Simulation summary

crystal  symmetry  system  theory  remark  result  experiment
elpasolite YLiCs₂Cl₆  #225  -  GLLB-SC  -  computed smallest direct gap 8.520 eV  band gap = 7.5 eV (estimate from optical spectroscopy)
Ti2HfMoC4  C2/m  -2.4% uniaxial strain along [010]  PBEsol  -  volume 10.4 Å³/atom  -
CuCo7  P4/mmm  -  r²SCAN  -  net moment 1.58 μB/atom  -
Au₄C₃  #166  -  RPBE  -  computed band gap 0.00 eV  -
Ti₂RbCP  #99  -  PET-OMAD-S (machine-learned potential)  without LO-TO splitting  top optical phonon 564 cm-1  -
ordered Sn₀.₅Si₀.₅O₂  #187  in the unit cell of GeSiO₄  r²SCAN  -  mean electron mass 0.64 m_e  -
sarcopside-type Ni₃P₂O₈  -  -  r²SCAN  -  net moment 0.00 μB/atom  -
CdTe  #180  -  PBEsol  -  density 6.563 g/cm³; mean distance to the nearest neighbour 2.837 Å; lattice constant a 4.526 Å; mean distance from the Cd site to its 4 nearest neighbours 2.837 Å  CdTe (F-43m): density = 5.84 g/cm³
AlCr₆SiC₄  #187  -  PET-OMat-S (machine-learned potential)  -  energy of formation -0.12 eV/atom  -
Fe₃Mn  #187  -  LDA  -  density of states within about 0.2 eV of the Fermi level 1.150 states/eV per atom; mean Fermi velocity 3.338 10⁵ m/s; energy relative to the Cmmm structure -84.81 meV/atom  -
NbTa₂TiC₄  #8  (010) plane strained biaxially by +1.5%  PBEsol  -  longest distance from Ti to its first shell of neighbours 2.225 Å; strain normal to the (010) plane -0.818 %  -
W3SnSe8  Pmm2  -  rev-vdW-DF2  -  density of states within about 0.4 eV of the Fermi level 0.248 states/eV per atom  -